crystal & symmetry & system & theory & remark & theoretical band gap Eg [eV] & expt. \\
\hline
ordered ZnSn0.5Ge0.5O3 & R3 & - & DFT-PBEsol & - & 1.43 & - \\
ordered InP0.6As0.4 & C2 & - & B1WC & - & 0.91 & InP0.6As0.4 (alloy, F-43m): band gap = 0.93 eV (film, 4 K, photoluminescence) \\
ordered Mg0.5Zn0.25Cd0.25Se0.25Te0.75 & Pm & - & hybrid DFT (HSE06) & - & 2.29 & - \\
C8H20AuF6N4P & C2/m & at 4 GPa & HSE06+D3 & - & 4.60 & - \\
CoInNi2Sb & P-6m2 & -1.5% uniaxial strain along [1-100] & PBEsol+DMFT & - & 0.00 & - \\
Ga2SbAs & Pmn21 & - & DFT (r2SCAN) & doubtful: a label or description may not fit the structure that was computed & 0.48 & GaAs0.5Sb0.5 (alloy, F-43m): band gap = 0.81 eV \\
Au3CuLa2Pb4 & P-4m2 & on the lattice of La2CuAu3Sn4 & SCAN+rVV10 & - & 0.00 & - \\
hafnium triselenide (HfSe3) & P21/m & -1% uniaxial strain along [100] & HSE06+D3 & - & 0.94 & unstrained HfSe3 (ZrSe3 type, P21/m): optical gap = 1.02 eV (diffuse reflectance spectroscopy) \\
BaAg2GeSSe3 & P1 & - & hybrid DFT (HSE06) & - & 1.22 & - \\
zinc-blende cadmium(II) selenide & F-43m & +1.5% uniaxial strain along [111] & hybrid DFT (HSE06) & - & 1.44 & unstrained CdSe (zincblende, F-43m): band gap = 1.7 eV (300 K) \\
Br2Pb3Te2 & C2/m & +0.75% biaxial strain in the (001) plane & hybrid DFT (HSE06) & - & 1.60 & - \\
B2S4Sr & R-3 & +3% biaxial strain in the (0001) plane & AM05 & - & 2.95 & - \\